compound	symmetry	case	theory	remark	result	measured
Al₂CS	R3m, rhombohedral	-	HSE06	-	calculated band gap 1.71 eV	-
Y6Tl2SiC	Fm-3m	-	PBE	doubtful: it includes the strain energy of another functional's geometry	energy of mixing from Y3TlC and Y3TlSi in the Pm-3m structure 2.752 meV/atom	-
(101̄0)-oriented wurtzite ZnO surface	P6₃mc, hexagonal	slab thickness = 8.4 Å	PBE+D3	-	ionization energy 5.92 eV	ionisation energy = 7.82 eV ((10-10) face)
AgNa₃Ge₂S₆	P1, triclinic	-	r²SCAN0	-	calculated band gap 3.63 eV	-
WSiC₂	P3m1, trigonal	substitutional arsenic impurity at the carbon site (next to 4 Si), -0.5% biaxial strain in the (0001) plane (indexed on the ordered cell), 1 in 16	PBEsol	-	substitution energy 2.24 eV	-
(112̄0)-oriented BAlAsBi surface	R3m, rhombohedral	slab thickness = 3.9 Å	PBEsol	-	electron affinity 3.94 eV	-
Sn₂Te₂SSe	Cm, monoclinic	-	RPBE+D3+SOC	-	density of states within about 0.4 eV of the Fermi level 0.371 states/eV per atom	-
(100)-oriented Zn₄CdSe₅ surface	I4̄m2, tetragonal	slab thickness = 8.2 Å	LDA	-	ionization energy 5.74 eV	-
Ga₂AlInAs₃Sb	Cm, monoclinic	-	PBEsol	-	calculated band gap 0.26 eV	-
SiGe	P3̄m1, trigonal	neutral germanium vacancy (next to 4 Ge), -1.2% biaxial (0001) strain, 32-atom supercell, Si-rich conditions	PBEsol	-	formation energy 1.98 eV	-
Ga₃InSb₄	Pmm2, orthorhombic	-	WC	-	calculated band gap 0.00 eV	Ga0.75In0.25Sb (alloy, F-43m): band gap = 0.5 eV (polycrystal, 300 K, electrical and optical)
(100)-oriented ZrHfN surface	Pmn2₁, orthorhombic	slab thickness = 6.5 Å	r²SCAN	doubtful: it includes the strain energy of another functional's geometry	surface energy 2.45 J/m2	-